Simulation summary

DFT-PBEsol predicts that K3O4Br [I4/mmm] has a V/N of 22.0 A^3/atom. DFT-HSE06 gives Au2CuIn2Sn [R3m] a near-Fermi-level density of states (DOS, window half-width ≈ 0.2 eV) of 0.309 states/eV per atom. DFT (LDA) gives Hf2Sn [I4/mcm] a lowest optical-branch frequency at the BZ center (negative for an imaginary mode) of 34.99 cm⁻¹. DFT-PBEsol predicts that Ti4ZnInO2 [P-6m2] (+2.4% biaxial strain in the (10-10) plane) has a lowest optical-branch frequency at the BZ center (negative for an imaginary mode) of 68.86 cm⁻¹. DFT-r2SCAN gives TaV2W3C3 [P3m1] a phonon-induced electrical resistivity parallel to the basal plane at 300 K of 16.52 uOhm cm, a phonon-limited resistivity along the c axis at 300 K of 19.36 uOhm cm, an electron-phonon coupling strength λ of 0.375 and an electron mean free path λ (300 K) of 6.922 nm. DFT (LDA) predicts that ZrTaTi2 [Fm-3m] has a near-Fermi-level density of states (DOS, window half-width ≈ 0.2 eV) of 1.839 states/eV per atom and a ⟨vF⟩ of 3.550 10⁵ m/s. DFT-r2SCAN predicts that ScZrCu2 [P4mm] has a V/N of 17.2 A^3/atom. PET-OMat-S (machine-learned potential) predicts that LaN [P63/mmc] has a V/N of 21.5 A^3/atom. Experiment gives LaN (Fm-3m) a volume of 18.50 Å³/atom (diffraction). GFN1-xTB (tight binding) predicts that Ga2Al2P3Sb [Cm] has a V/N of 22.9 A^3/atom. WC gives Ti3AlC [Pm-3m] (+2.4% biaxial strain in (001), no Poisson relaxation) a near-Fermi-level density of states (DOS, window half-width ≈ 0.2 eV) of 0.669 states/eV per atom, a strain-induced change in total energy of 20.49 meV atom⁻¹ and an average in-plane stress (tensile positive) of 8.483 GPa. DFT-r2SCAN gives B19 TiAu [Pmma] (+0.5% biaxial strain in the (001) plane) a maximum distance from Au to its first-shell neighbors of 2.976 Å and a lattice strain perpendicular to the (001) planes of -0.459 %. DFT-HSE06 gives KScHf2O6 [Imm2] a calculated Eg (direct) of 5.750 eV and a directional harmonic mean hole mass ⟨1/mh*⟩⁻¹ of 1.107 m_e. DFT-r2SCAN gives CsKClI [R3m] a calculated energy gap of 4.37 eV. DFT-HSE06 predicts that In4PBi2Sb [P-4m2] has a compression modulus of 44 GPa. DFT-HSE06 predicts that Y2N [R-3m] has a near-Fermi-level density of states (DOS, window half-width ≈ 0.2 eV) of 0.542 states/eV per atom and a ⟨vF⟩ of 4.163 10⁵ m/s. MACE-MPA-0 (machine-learned potential) gives In3GaB2As6 [P3m1] a compression modulus of 65 GPa. DFT-r2SCAN predicts that AgCuAsO4 [I-4] (under +1.5% shear between [100] and [001]) (remark: without LO-TO splitting) has a highest phonon wavenumber at q = 0 (without LO–TO splitting) of 790 cm⁻¹. r2SCAN+D3(BJ) gives Hf3ZrS8 [P-3m1] (remark: without LO-TO splitting) a highest phonon wavenumber at q = 0 (without LO–TO splitting) of 336 cm⁻¹. DFT-r2SCAN predicts that Cd2SiGeN4 [I-4] has a V/N of 12.4 A^3/atom. DFT-PBEsol gives CaMgIn2 [Fm-3m] a G_VRH of 20.92 GPa, a Hill Young's modulus EH of 53.78 GPa, a C11 of 61.60 GPa, a C12 of 31.81 GPa, a C44 of 26.27 GPa and a VRH Poisson's ratio of 0.285. DFT-r2SCAN predicts that Y3Au3Ag3Al2Ga [Imm2] (uniaxial [001] strain of +3.6%, laterally clamped) (remark: without LO-TO splitting) has a highest phonon wavenumber at q = 0 (without LO–TO splitting) of 199 cm⁻¹. DFT-HSE06 predicts that SbAlF6 [R-3] has a calculated Eg (direct) of 6.084 eV. DD-RSH-CAM predicts that NaLuAs2O7 [C2] has a calculated energy gap of 8.20 eV. DFT-r2SCAN gives MgRuIrAl [F-43m] a resistivity ρ at 300 K of 9.5 uOhm cm. DFT-PBEsol predicts that Mg2PbZnSe4 [I-42m] (remark: without LO-TO splitting) has a highest phonon wavenumber at q = 0 (without LO–TO splitting) of 267 cm⁻¹. DFT-PBEsol predicts that Cu2HgSiS4 [Pc] has a lowest optical-branch frequency at the BZ center (negative for an imaginary mode) of 37.85 cm⁻¹. SevenNet-l3i5 (machine-learned potential) predicts that TaHfW3 [I4mm] has a G_VRH of 51.83 GPa, a Hill Young's modulus EH of 144.3 GPa, a C11 of 308.3 GPa, a C12 of 204.9 GPa, a C13 of 197.5 GPa and a C33 of 228.2 GPa. DFT-r2SCAN gives Ba2CaPbSe4 [P2/m] a mean Se-site bond distance (CN = 6) of 3.182 Å. DFT-PBEsol predicts that K2SnSTe2 [P3m1] has a lowest optical-branch frequency at the BZ center (negative for an imaginary mode) of 36.58 cm⁻¹. BEEF-vdW predicts that ZnIn4N4S [R3m] ((0001) biaxial strain, ε = +2%) has a V/N of 17.6 A^3/atom. DFT-HSE06 predicts that NbRh3Ga2 [P4/mmm] has a near-Fermi-level density of states (DOS, window half-width ≈ 0.2 eV) of 0.261 states/eV per atom. PET-OMat-S (machine-learned potential) gives WP2 [C2/m] ((100) biaxial strain, ε = +3%) (remark: without LO-TO splitting) a highest phonon wavenumber at q = 0 (without LO–TO splitting) of 460 cm⁻¹. As measured, unstrained WP2 (C2/m) has a highest zone-centre phonon of 508 cm⁻¹ (single crystal, Raman scattering).